Simulation summary

Compound & Space group & Case & Functional & Remark & Result & expt. \\
\hline
Ca2FeIr4Ge3 & P-4m2 & - & PET-OMat-S (machine-learned potential) & - & C$_{44}$ 45.92 GPa; Poisson's ratio (Hill) 0.350; isotropic aggregate V$_{P}$ 4.368 km s⁻¹; v$_{t}$ (polycrystal) 2.100 km s⁻¹; Debye temperature derived from elastic moduli 267.9 K & - \\
C$_{2}$Sb$_{2}$O$_{6}$S$_{2}$ & C2/c & under 6 GPa pressure & optB88-vdW & - & V/N 14.7 Å3/atom & - \\
FeNiTe & P-3m1 & - & SOGGA & doubtful: it includes the strain energy of another functional's geometry & heat of formation -0.11 eV atom⁻¹ & - \\
TiNbSe$_{2}$Te$_{2}$ & P3m1 & cell parameters taken from HfNbSe$_{2}$Te$_{2}$ & HISS & - & N(E) within ~0.2 eV of E$_{F}$ 0.431 states/eV per atom & - \\
MgLaNi4 & F-43m & -1.5% biaxial strain in the (001) plane & r2SCAN & - & theoretical band gap 0.00 eV & unstrained MgLaNi4 (F-43m): band gap 0 eV (a metal, no gap) \\
Mn$_{5}$Si$_{2}$Al & I4/mmm & - & rVV10 & without LO-TO splitting & top zone-centre optical mode 379 cm-1 & - \\
Na$_{3}$Ag$_{3}$Bi$_{2}$ & R$\bar{3}$m & - & r2SCAN & - & heat of formation -0.26 eV atom⁻¹ & - \\
CsSrBi & P4/nmm & - & r2SCAN & - & strong-absorption edge at α = 10 × 10⁴ cm⁻¹ 2.096 eV; R(589 nm) 30.17 %; 589 nm refractive index 3.362; 589 nm extinction coefficient 0.480; 193 nm refractive index 0.971; 193 nm extinction coefficient 0.951 & - \\
MgCd$_{2}$HgS$_{4}$ & I$\bar{4}$2m & +0.8% strain applied along the [100] axis & r2SCAN & - & V/N 24.9 Å3/atom & - \\
La$_{2}$GaAl$_{4}$Si & Amm2 & - & PBEsol & - & bulk modulus K 73 GPa & - \\
AlB4N2P3 & R3m & - & SOGGA & doubtful: it includes the strain energy of another functional's geometry & heat of formation -0.25 eV atom⁻¹ & - \\
Ru$_{2}$Co$_{3}$Ni & Pm & - & PET-OMat-S (machine-learned potential) & - & softest optical mode frequency at q = 0 (negative if unstable) 101.1 cm-1 & - \\
BaGa$_{2}$GeO$_{6}$ & R$\bar{3}$ & - & SevenNet-l3i5 (machine-learned potential) & - & bulk modulus K 100 GPa & - \\
FeSeO$_{4}$ (iron(II) selenate) & Cmcm & - & PBEsol & not the ground state; doubtful & V/N 10.8 Å3/atom & - \\
Ni$_{3}$Co & P6$_{3}$/mmc & -2.4% (0001) biaxial strain & HSE06 & - & theoretical band gap 0.00 eV & - \\
Cu$_{8}$GaGe$_{2}$ & Immm & - & PBEsol & without LO-TO splitting & top zone-centre optical mode 256 cm-1 & - \\